First-principles data

PBE run on ilmenite NbNaO3(10-11) surface, thickness t = 17.7 Å finished: calculated smallest direct gap = 3.939 eV; vs experiment: bulk NbNaO3 (Pbcm): smallest direct gap 4.45 eV (295 K, spectroscopic ellipsometry)
rev-vdW-DF2 run on trigonal PtS2 (P-3m1, No. 164), freestanding sheet, 1L finished: calculated smallest direct gap = 1.923 eV
PBE run on HfZrN2Cl2 (R3m), sheet, 2 layers finished: calculated smallest direct gap = 2.160 eV
HSE06@PBE run on monoclinic GaIn2Se2S (Cm, No. 8), freestanding sheet, 2 ML finished: calculated smallest direct gap = 1.806 eV
PBEsol run on ScAl3N4 (P3m1), (11-20) surface, 6.4 Å film finished: calculated smallest direct gap = 2.647 eV
HSE06 run on BiSbSTe2 (R3m), sheet, 2 layers finished: calculated smallest direct gap = 0.618 eV
HSEsol run on α-quartz GeO2 (P3221), (0001) surface, 7.6 Å film finished: calculated smallest direct gap = 4.626 eV; vs experiment: bulk GeO2 (hexagonal, quartz type, P3121): band gap 6.6 eV
PBEsol run on t-ZrO2(100) surface, thickness t = 3.6 Å finished: calculated smallest direct gap = 3.599 eV; vs experiment: ZrO2 (tetragonal, P42/nmc): smallest direct gap 5.87 eV (film, nanostructure, 5 nm layers in Al2O3 nanolaminate, Al2O3 absorption subtracted, optical transmission and reflection)
LDA run on trigonal InAgS2(11-20) surface (P3m1, No. 156), thickness t = 4.1 Å finished: calculated smallest direct gap = 2.091 eV; vs experiment: bulk InAgS2 (chalcopyrite, I-42d): band gap 1.9 eV (direct, at unspecified low temperature, electroreflectance)
HSE06@PBE run on stishovite (SiO2) (P4_2/mnm, No. 136), (100) surface, thickness t = 8.5 Å finished: calculated smallest direct gap = 6.513 eV; vs experiment: bulk SiO2 (P42/mnm): optical gap 8.75 eV (single crystal, 290 K, optical absorption threshold)
r²SCAN run on tetragonal MgAs2O6(100) surface (P4_2/mnm, No. 136), thickness t = 6.7 Å finished: calculated smallest direct gap = 2.714 eV
r2SCAN+D4 run on rhombohedral Bi2S3 (R-3m, No. 166), freestanding sheet, 2 ML finished: calculated smallest direct gap = 1.001 eV; vs experiment: Bi2S3 (Pnma): smallest direct gap 1.7 eV (electrodeposited film)
HSE06@PBE run on SrSnS2 (P21/c), (010) surface, 5.8 Å film finished: calculated smallest direct gap = 2.406 eV
GLLB-SC run on rhombohedral SnZnS2 (R3m, No. 160) finished: calculated smallest direct gap = 2.109 eV
PBEsol run on Ga5P4As (R3m), (11-20) surface, 7.8 Å film finished: calculated smallest direct gap = 1.514 eV; vs experiment: GaP0.8As0.2 (alloy, F-43m): smallest direct gap 2.44 eV (polycrystal, 1e+17 carriers per cm³, 300 K, electroreflectance)
HSE06@PBE run on trigonal Al2GaN3(11-20) surface (P3m1, No. 156), thickness t = 6.2 Å finished: calculated smallest direct gap = 3.435 eV; vs experiment: Al2GaN3 (alloy, P63mc): band gap 4.87 eV (film, optical transmittance and reflectance)
HSE06 run on PbF2 (Fm-3m), (111) surface, 10.4 Å film finished: calculated smallest direct gap = 5.694 eV; vs experiment: bulk PbF2 (CaF2 type, Fm-3m): band gap 5.0 eV (approximate)
HSE06@PBE run on monoclinic Si(001) surface (C2/m, No. 12), hydrogen-terminated film, 7.9 Å thick finished: calculated smallest direct gap = 1.969 eV; vs experiment: bulk Si (phase not stated): smallest direct gap 3.4 eV (4.2 K, at Γ point)
HSE06@PBE run on rhombohedral GaS (R-3m, No. 166), freestanding sheet, 1L finished: calculated smallest direct gap = 3.535 eV; vs experiment: GaS (3-layer polytype, R-3m): band gap 2.55 eV (film, room-temperature photoluminescence)
PBE0@PBE run on InAlN2 (P3m1), (11-20) surface, 8.2 Å film finished: calculated smallest direct gap = 2.835 eV; vs experiment: Al0.5In0.5N (alloy, wurtzite, P63mc): optical gap 2.56 eV (film, sputtered on sapphire, degenerate n-type 10^20-10^21 cm-3, Burstein-Moss shifted)
HSE06 run on monoclinic Bi2Sb2SeTe5 (Pm, No. 6) finished: calculated smallest direct gap = 0.289 eV
PBE0@PBE run on monoclinic KO3Cl(010) surface, thickness t = 8.4 Å finished: calculated smallest direct gap = 7.670 eV; vs experiment: bulk KO3Cl (P21/m): band gap 8.0 eV (reflection and photoemission yield spectra)
GLLB-SC run on trigonal Zn2SeTe(11-20) surface (P3m1, No. 156), thickness t = 4.1 Å finished: calculated smallest direct gap = 4.614 eV; vs experiment: bulk ZnSe0.5Te0.5 (alloy, F-43m): band gap 2.3 eV
optB86b-vdW run on 2H-SnS2, freestanding sheet, 2 ML finished: calculated smallest direct gap = 1.675 eV; vs experiment: bulk SnS2 (CdI2 type (C6), P-3m1): smallest direct gap 2.88 eV (direct transition, optical absorption)
HSE03 run on monoclinic SnGeTe2(010) surface (Cm, No. 8), thickness t = 8.6 Å finished: calculated smallest direct gap = 0.829 eV
PBE+D3(BJ) run on NaI (Fm-3m), (110) surface, 4.5 Å film finished: calculated smallest direct gap = 3.474 eV; vs experiment: bulk NaI (Fm-3m): band gap 5.9 eV (at an uncertain temperature)
HSE06@PBE run on anatase HfO2 (I41/amd), (110) surface, 5.7 Å film finished: calculated smallest direct gap = 5.420 eV; vs experiment: bulk HfO2 (monoclinic, P21/c): smallest direct gap 5.61 eV (powder, 300 K, diffuse reflectance)
PBEsol run on monoclinic GeSi2N4(010) surface (P2_1/m, No. 11), thickness t = 4.4 Å finished: calculated smallest direct gap = 0.726 eV
rev-vdW-DF2 run on orthorhombic WO2F2 (Pmc2_1, No. 26), freestanding sheet, 1L finished: calculated smallest direct gap = 3.043 eV
HSE06@PBE run on wurtzite-derived MgGeN2 finished: calculated smallest direct gap = 4.074 eV; vs experiment: MgGeN2 (Pna21): band gap 4.28 eV (film, optical transmittance)
PBEsol run on monoclinic ZnHgMg2Se4(010) surface (Cm, No. 8), thickness t = 10.5 Å finished: calculated smallest direct gap = 1.659 eV
B3LYP+D4 run on rhombohedral Zn4CdS5(11-20) surface (R3m, No. 160), thickness t = 7.7 Å finished: calculated smallest direct gap = 3.637 eV; vs experiment: Zn4CdS5 (alloy, F-43m): band gap 3.25 eV (film, 190 nm, optical absorption)